DFT results

| Formula | Symmetry | System | Theory | Remark | Result | lab value |
|---|---|---|---|---|---|---|
| half-Heusler TiIrSb | F4̄3m, #216 | - | DFT (r2SCAN) | without LO-TO splitting | top zone-centre optical mode 231 cm-1 | - |
| CdZn₃O₄ | R3m, #160 | lattice parameters set to MgZn₃O₄ values | HSEsol | - | theoretical smallest valence-to-conduction band gap at the same k-point 1.570 eV | CdZn3O4 (alloy, P63mc): band gap 2.46 eV (film, near-band-edge luminescence) |
| Ba2AlNbO6 | Fm-3m | - | PET-OMat-S (machine-learned potential) | - | Voigt-Reuss-Hill Poisson ratio ν_VRH 0.262; polycrystalline longitudinal sound velocity 6.691 km/s; vt (polycrystal) 3.801 km/s; elastic Debye temperature θD 533.0 K | - |
| CdPbP2 | I-42d | - | LMBJ | doubtful: the gap is so narrow that the bands may be crossed or inverted | theoretical smallest valence-to-conduction band gap at the same k-point 0.101 eV | - |
| Ti₂V₃Cu | R3̄m, #166 | - | MACE-MPA-0 (machine-learned potential) | - | atomic volume 14.6 Å^3/atom | - |
| Ru2Co | C2/c | - | r2SCAN+rVV10 | - | near-Fermi-level density of states (DOS, window half-width ≈ 0.2 eV) 0.891 states/eV per atom; spin polarization near EF -12.93 %; largest single-site spin moment (m_max) 1.659 Bohr magnetons | - |
| CaRh₂B₂ | Fddd, #70 | - | hybrid DFT (HSE06) | - | theoretical band gap Eg 0.00 eV | - |
| Ba₄ZnAu | P4/mmm, #123 | - | WC | - | atomic volume 36.7 Å^3/atom | - |
| Mg₄ZnO₅ | I4/mmm, #139 | under 9 GPa | DFT-PBEsol | - | theoretical smallest valence-to-conduction band gap at the same k-point 4.021 eV | - |
| GaPOS₃ | P1, #1 | - | B3PW91 | - | theoretical smallest valence-to-conduction band gap at the same k-point 4.591 eV | - |
| LaAuSn | P6₃mc, #186 | biaxially strained by +1% in the (0001) plane | hybrid DFT (HSE06) | - | strain energy Es 2.349 meV per atom; mean in-plane stress σ∥ (positive = tensile) 1.478 GPa | - |
| InGaAl2N4 | R-3m | +2% biaxial strain in the (0001) plane, other dimensions held | RS-DDH | - | theoretical band gap Eg 3.04 eV | - |
| Cd₆Te₄SSe | Cm, #8 | - | DFT-PBEsol | - | atomic volume 31.3 Å^3/atom | - |
| TlBiS₂ | R3m, #160 | - | GW (G0W0@HSE06) | - | theoretical band gap Eg 1.22 eV | TlBiS2 (R-3m): band gap 0.4 eV |
| Co₂NbSi₂ | Fmmm, #69 | - | r2SCAN-L | - | near-Fermi-level density of states (DOS, window half-width ≈ 0.4 eV) 0.573 states/eV per atom | - |
| zinc-blende HgSe | F-43m | +2% biaxial strain in the (110) plane | Stillinger-Weber (force field) | - | strain energy Es 5.588 meV per atom; mean in-plane stress σ∥ (positive = tensile) 1.575 GPa | - |